DFT results

- Ga2AlB2P5 (space group R3m), -2% strain applied along the [0001] axis: r2SCAN meta-GGA a 3.619 angstrom, c-axis lattice parameter 43.87 angstrom, density 3.433 g cm⁻³, avg. NN distance rNN 2.125 angstrom, minimum first-shell distance around Ga 2.263 angstrom, longest Ga–neighbour distance in the first coordination sphere 2.304 angstrom
- Ta2W3N5 (space group Amm2), at 2.5 GPa: r2SCAN meta-GGA a 2.883 angstrom, unit-cell parameter b 2.883 angstrom, c-axis lattice parameter 25.04 angstrom, density 15.70 g cm⁻³, avg. NN distance rNN 2.196 angstrom, minimum first-shell distance around W 2.182 angstrom
- CuNb13O33 (space group C2/m), (100) in-plane biaxial strain of +4.5%: HSE06 hybrid DFT a 21.82 angstrom, unit-cell parameter b 3.967 angstrom, c-axis lattice parameter 16.14 angstrom, density 4.281 g cm⁻³, avg. NN distance rNN 1.865 angstrom, minimum first-shell distance around Cu 1.821 angstrom [experiment: CuNb13O33 (C2/m): a = 22.485, b = 3.818, c = 15.378 Å (single crystal, 294 K, single-crystal diffraction, on the paper's own axes)]
- Cs2HfO3 (space group P21/c): r2SCAN meta-GGA a 7.176 angstrom, unit-cell parameter b 14.71 angstrom, c-axis lattice parameter 18.30 angstrom, density 5.291 g cm⁻³, avg. NN distance rNN 2.274 angstrom, interaxial angle β in the conventional cell 106.4 deg
- PbSnO2Br2 (space group P4mm): r2SCAN+rVV10 a 3.786 angstrom, c-axis lattice parameter 8.536 angstrom, density 7.027 g cm⁻³, avg. NN distance rNN 2.513 angstrom
- TaMoFe4 (space group P-3m1): r2SCAN meta-GGA a 4.836 angstrom, c-axis lattice parameter 7.851 angstrom, density 10.45 g cm⁻³, avg. NN distance rNN 2.517 angstrom
- FePd4Ni4 (space group C2/m): GGA-PBEsol a 8.114 angstrom, unit-cell parameter b 3.732 angstrom, c-axis lattice parameter 7.767 angstrom, density 10.56 g cm⁻³, avg. NN distance rNN 2.535 angstrom, interaxial angle β in the conventional cell 106.8 deg
- Ag3Cu2NiIn2 (space group R3m), at 15 GPa: r2SCAN meta-GGA a 4.332 angstrom, c-axis lattice parameter 21.34 angstrom, density 10.62 g cm⁻³, avg. NN distance rNN 2.549 angstrom, minimum first-shell distance around Ag 2.608 angstrom, longest Ag–neighbour distance in the first coordination sphere 3.126 angstrom